When trigonal NaMnCrCl6 (P-31c) is calculated with PBE, the average volume per atom is 22.1 Å^3/atom.
When monoclinic Ba2LaNbO6 (P2_1/c) is calculated with r2SCAN, the formation energy is -3.30 eV/atom.
When hexagonal Cs2Co2O5 (P6_3) is calculated with r²SCAN+U, the average volume per atom is 21.8 Å^3/atom.
When cubic Ba2BiAcO6 (Fm-3m) is calculated with r2SCAN, the mass density is 7.41 g/cm³, the energy relative to the most stable decomposition products is 50 meV/atom and the E_coh per atom is 5.20 eV/atom.
When CaMgCu2As2 (P-3m1) is calculated with PBE, the formation energy is -0.58 eV/atom.
We ran r²SCAN+rVV10 on rhombohedral Sr2Pb3F10 (R-3m) and found that its computed bandgap is 4.97 eV.
When hexagonal Nb5Ir3 (P6_3/mcm) is calculated with PBE, the formation energy is -0.36 eV/atom.
When KTaWO6 (Ima2) is calculated with r2SCAN, the net magnetic moment μ is 0.00 Bohr magnetons per atom.
We ran r²SCANh on monoclinic AgO (P2_1/c) and found that its average volume per atom is 13.5 Å^3/atom. Experimentally, AgO (P21/c) has a volume of 13.25 Å³/atom (diffraction).
We ran r2SCAN on tetragonal AcCuNb2O7 (I-4m2) and found that its mass density is 6.59 g/cm³, its energy relative to the most stable decomposition products is 84 meV/atom and its E_coh per atom is 6.41 eV/atom.
We ran r2SCAN on hexagonal LuCoSi (P-62m) and found that its largest atomic magnetic moment is 1.52 μB and its magnitude of the spin polarisation P at the Fermi energy is 11 %.
When Ba2AuAs (Pmn21) is calculated with r2SCAN, the net magnetic moment μ is 0.00 Bohr magnetons per atom.
When Mg2P2O7·3H2O (P1) is calculated with HSE06, the computed lowest direct bandgap is 7.46 eV.
When fcc Th is calculated with r2SCAN, the mass density is 12.04 g/cm³, the E_coh per atom is 5.94 eV/atom and the electronic density of states at the Fermi level N(EF) is 1.155 per eV per atom. When Th (Fm-3m) is measured, the density is 11.66 g/cm³ (α) and the cohesive energy is 6.2 eV per atom (0 K).
We ran r²SCAN+U on tetragonal Rb2MoF6 (I4/mmm) and found that its mass density is 3.87 g/cm³ and its energy relative to the most stable decomposition products is -29 meV/atom.
When orthorhombic AgInS2 is calculated with PBE, the average volume per atom is 25.3 Å^3/atom. In experiments on AgInS2 (Pna21), the volume is 24.22 Å³/atom (diffraction).
We ran r²SCAN+U on orthorhombic ThV2O6 (Cmmm) and found that its largest atomic magnetic moment is 0.86 μB, its volume magnetization μ0M is 0.21 T, its magnitude of the spin polarisation P at the Fermi energy is 100 % and its energy of the lowest non-ferromagnetic order relative to the ferromagnetic state is 6 meV per magnetic atom.
We ran r2SCAN on Lu2CuRuO6 (P21/m) and found that its maximum spin polarization of the current over all directions is 0.0 %, its largest altermagnetic band splitting is 0.00 eV, its mean altermagnetic band splitting is 0.000 eV and its stabilization energy of the best altermagnetic state over the best non-altermagnetic state is -0.2 meV per magnetic atom.
We ran r2SCAN on MnCo2Rh3 (P4/mmm) and found that its largest atomic magnetic moment is 3.67 μB, its volume magnetization μ0M is 0.39 T, its magnitude of the spin polarisation P at the Fermi energy is 48 % and its energy of the lowest non-ferromagnetic order relative to the ferromagnetic state is -83 meV per magnetic atom.
When tetragonal Li2ZnGeSe4 (I-4) is calculated with HSEsol, the computed bandgap is 2.87 eV. In experiments on Li2ZnGeSe4 (Pc), the band gap is 2.5 eV (powder, diffuse reflectance).
We ran r2SCAN on hexagonal TlBa2O3Br (P6_3/mmc) and found that its net magnetic moment μ is 0.00 Bohr magnetons per atom.
When BiI3 (P21) is calculated with PBE, the mass density is 4.17 g/cm³, the energy relative to the most stable decomposition products is 108 meV/atom and the E_coh per atom is 1.99 eV/atom. Experimentally, BiI3 (R-3) has a density of 5.78 g/cm³ and a cohesive energy of 1.62 eV per atom (heats of formation).
We ran r2SCAN on tetragonal MgZr3Nb6 (P4/mmm) and found that its bulk elastic modulus is 108 GPa.
We ran r²SCAN+rVV10 on rhombohedral Li3GdH6 (R-3) and found that its mass density is 2.83 g/cm³, its energy relative to the most stable decomposition products is 260 meV/atom and its E_coh per atom is 2.62 eV/atom.